monoclinic ordered MoSi0.5Ge0.5(100) slab (space group P21, No. 4), 4.9-Å-thick slab by GGA-PBEsol -> workfunction 4.31 eV
MnP-type palladium monogermanide by PET-MAD-S 1.6 (machine-learned potential) -> average volume per atom 16.2 Å³/atom [expt.: volume = 15.75 Å³/atom (diffraction)]
tetragonal ordered Zn0.5Cd0.5O (space group P4/mmm, No. 123) by DFT-LDA -> N(E) within ~0.4 eV of E_F 0.043 states/eV per atom
orthorhombic ordered Sn0.5Ge0.5O2 (space group Cmmm, No. 65), neutral Sn vacancy defect, 24-atom supercell by HSE (remark: doubtful) -> calculated width of the largest electronic gap close to E_F 1.422 eV
LiZn, (111) film, about 14 Å thick, with Cd for the outermost Zn by GGA-PBEsol -> N(E) within ~0.2 eV of E_F 0.425 states/eV per atom
tetragonal LaTi2TaO8 (space group I-4m2, No. 119), Ga substituting for Ti (site 1 of 2), 1 of 6 replaced by GGA-PBE -> max. atomic spin moment m_s 0.084 μB
zirconium carbosulfide MAX phase (space group P63/mmc, No. 194), neutral H interstitial defect, 32-atom supercell by r²SCAN -> N(E) within ~0.4 eV of E_F 0.235 states/eV per atom
monoclinic Ge2BiSbTe5(010) slab (space group Cm, No. 8), 12.3-Å-thick slab by r²SCAN -> electron affinity 4.05 eV